Computed values

[PET-OMAD-S (machine-learned potential)] zinc-blende SiGe (F-43m): average volume per atom = 21.2 Å³/atom
[PET-OMAD-S (machine-learned potential)] NbTiMo2 intermetallic (Fm-3m, No. 225): average volume per atom = 15.8 Å³/atom
[GGA-PBE] hexagonal NbB2, under 2 GPa pressure: average volume per atom = 9.2 Å³/atom
[GGA-PBEsol] AgIn (P3m1): average volume per atom = 20.4 Å³/atom
[PET-OMAD-S (machine-learned potential)] InBN2 (P-4m2, No. 115): average volume per atom = 9.9 Å³/atom
[GGA-PBEsol] hcp Cd (P63/mmc, No. 194), under uniaxial strain of +1.6% in the [0001] direction: average volume per atom = 21.4 Å³/atom [observed: unstrained Cd (P63/mmc): volume 21.59 Å³/atom (diffraction)]
[PET-OMAD-S (machine-learned potential)] gold antimonide (AuSb2) (Pa-3, No. 205), under 4 GPa pressure: average volume per atom = 23.7 Å³/atom [observed: AuSb2 (Pa-3) at ambient pressure: volume 24.60 Å³/atom (diffraction)]
[PET-OMat-S (machine-learned potential)] cubic perovskite BaLiF3, under uniaxial strain of +3% in the [001] direction: average volume per atom = 13.4 Å³/atom
[Tersoff (force field)] ZB GaAs: average volume per atom = 22.6 Å³/atom [observed: volume 22.59 Å³/atom (diffraction)]
[DFT-LDA] HfSiTe (P4/nmm): average volume per atom = 20.3 Å³/atom [observed: volume 21.84 Å³/atom (diffraction)]
[WC] GaBP2 (P3m1): average volume per atom = 15.7 Å³/atom
[PET-OMat-S (machine-learned potential)] tantalum boride (Ta2B) (P-3m1, No. 164): average volume per atom = 14.6 Å³/atom [observed: Ta2B (I4/mcm): volume 13.56 Å³/atom (diffraction)]
[PET-OMAD-S (machine-learned potential)] ZnCdSSe (P3m1, No. 156): average volume per atom = 23.5 Å³/atom
[PET-OMAD-S (machine-learned potential)] antifluorite Rb2Te, under uniaxial strain of -3% in the [001] direction: average volume per atom = 49.4 Å³/atom
[MACE-MPA-0 (machine-learned potential)] WNb3 intermetallic (P4/mmm, No. 123): average volume per atom = 17.7 Å³/atom
[MEAM (force field)] rock-salt TiC (Fm-3m), -1% uniaxial strain along [111]: average volume per atom = 10.7 Å³/atom [observed: unstrained TiC (Fm-3m): volume 10.13 Å³/atom (diffraction)]
[GGA-PBEsol] rocksalt BaS (Fm-3m, No. 225): average volume per atom = 31.7 Å³/atom [observed: volume 32.58 Å³/atom (diffraction)]
[LAK] gallium aluminum arsenide (GaAl2As3) (I-4m2, No. 119): average volume per atom = 23.7 Å³/atom
[GGA-PBEsol] B2 MgAg (Pm-3m), at 2.5 GPa: average volume per atom = 17.1 Å³/atom [observed: MgAg (Pm-3m) at ambient pressure: volume 18.16 Å³/atom (diffraction)]
[GGA-PBE] alpha-GeTe: average volume per atom = 27.9 Å³/atom [observed: GeTe (Fm-3m): volume 26.81 Å³/atom (diffraction)]
[GGA-PBEsol] ScGaN2 (P3m1): average volume per atom = 12.8 Å³/atom
[PET-OMAD-S (machine-learned potential)] rocksalt ScAs, +2% (001) biaxial strain: average volume per atom = 20.5 Å³/atom [observed: unstrained ScAs (Fm-3m): volume 20.39 Å³/atom (diffraction)]
[r2SCAN meta-GGA] scandium silver nitride (Sc3AgN) (Pm-3m, No. 221): average volume per atom = 17.3 Å³/atom
[GGA-PBEsol] rock-salt LaP (Fm-3m): average volume per atom = 26.7 Å³/atom [observed: volume 27.18 Å³/atom (diffraction)]
[GGA-PBEsol] galena (PbS), initial structure: rock salt: average volume per atom = 25.7 Å³/atom [observed: volume 26.06 Å³/atom (250 K, diffraction)]
[SCC-DFTB (tight binding)] β-tin Si (I41/amd): average volume per atom = 16.6 Å³/atom [observed: Si (Fd-3m): volume 20.02 Å³/atom (300 K, diffraction)]
[DFT-LDA] famatinite-type Ga3InP4: average volume per atom = 21.1 Å³/atom
[GFN1-xTB (tight binding)] Pt (Fm-3m, No. 225), under 3 GPa pressure: average volume per atom = 17.0 Å³/atom [observed: Pt (Fm-3m) at ambient pressure: volume 15.09 Å³/atom (diffraction)]
[r2SCAN+rVV10] TaW2 intermetallic (I4/mmm, No. 139): average volume per atom = 16.3 Å³/atom
[PET-OMat-S (machine-learned potential)] In3P2As (I-4m2, No. 119): average volume per atom = 27.5 Å³/atom
[PW91] cubic perovskite CsCaBr3 (Pm-3m): average volume per atom = 38.3 Å³/atom
[GGA-PBEsol] Cd2SeS (P-4m2, No. 115): average volume per atom = 26.5 Å³/atom